Calculated properties

SevenNet-l3i5 (machine-learned potential) run on Al1 La3 (Pm-3m) finished: V/N = 30.8 Å³/atom
GGA-PBE run on ordered Ga0.5Al0.5N (P3m1), under biaxial strain of -1.6% in the (10-10) plane finished: V/N = 11.0 Å³/atom
GGA-PBEsol run on β-V2N (P-31m), -0.5% [11-20] uniaxial strain finished: V/N = 10.3 Å³/atom
PET-OMat-S (machine-learned potential) run on CdZnSe2 (Cm), -0.8% biaxial strain in the (001) plane finished: V/N = 26.4 Å³/atom
rev-vdW-DF2 run on Hf2 Se4 Sn1 Te2 (P3m1) finished: V/N = 26.9 Å³/atom
GGA-PBE run on Al1 As3 Ga1 In1 (P3m1) finished: V/N = 25.6 Å³/atom
GGA-PBEsol run on vacancy-ordered double perovskite Rb2SnBr6 finished: V/N = 33.3 Å³/atom
MACE-MPA-0 (machine-learned potential) run on Mn1 O8 Pt3 (C2/m), under biaxial strain of -0.75% in the (001) plane finished: V/N = 11.1 Å³/atom
r²SCAN run on Nb3 O8 W1 (Cmmm), under biaxial strain of +1.5% in the (100) plane finished: V/N = 11.9 Å³/atom
PBE+D3(BJ) run on HfMoSe3Te (P3m1) finished: V/N = 22.6 Å³/atom
PBE+D3(BJ) run on ordered GaTe0.5S0.5 (P-6m2) finished: V/N = 25.7 Å³/atom
PET-OMat-S (machine-learned potential) run on Mo1 N4 Nb3 (Pmm2), +4.5% [010] uniaxial strain finished: V/N = 11.1 Å³/atom
r2SCAN+rVV10 run on 2H-MoTe2 (P63/mmc), at 1 GPa finished: V/N = 25.1 Å³/atom; vs observed: MoTe2 (P63/mmc) at ambient pressure: volume 24.96 Å³/atom (diffraction)
MACE-MPA-0 (machine-learned potential) run on O10 Sn3 Ti2 (Cmmm) finished: V/N = 11.8 Å³/atom
EAM (force field) run on ordered W0.25Mo0.75 (P4/mmm), under biaxial strain of +0.75% in the (001) plane finished: V/N = 15.9 Å³/atom
LDA run on GeWS2Te2 (P3m1) finished: V/N = 21.2 Å³/atom
PET-OMat-S (machine-learned potential) run on Co3Pd3In2Sb2 (Pmm2) finished: V/N = 17.6 Å³/atom
PET-OMat-S (machine-learned potential) run on Sr2TiRuO6 (P4/mmm), +2.4% biaxial strain in the (001) plane finished: V/N = 12.7 Å³/atom
RPBE run on In1 P1 finished: V/N = 27.0 Å³/atom; vs observed: volume 25.27 Å³/atom (diffraction)
SevenNet-l3i5 (machine-learned potential) run on CsCl-type TiAl finished: V/N = 16.2 Å³/atom
PBE+D3(BJ) run on Se2 Zr1 (P-3m1) finished: V/N = 24.2 Å³/atom
GGA-PBE run on Zn8S2Se3Te3 (Pm) finished: V/N = 24.9 Å³/atom
GGA-PBEsol run on Al1 C6 Ta8 Zr1 (P-6m2) finished: V/N = 13.0 Å³/atom
MACE-MPA-0 (machine-learned potential) run on 24R-SiC finished: V/N = 10.6 Å³/atom; vs observed: volume 10.37 Å³/atom (24-layer polytype, diffraction)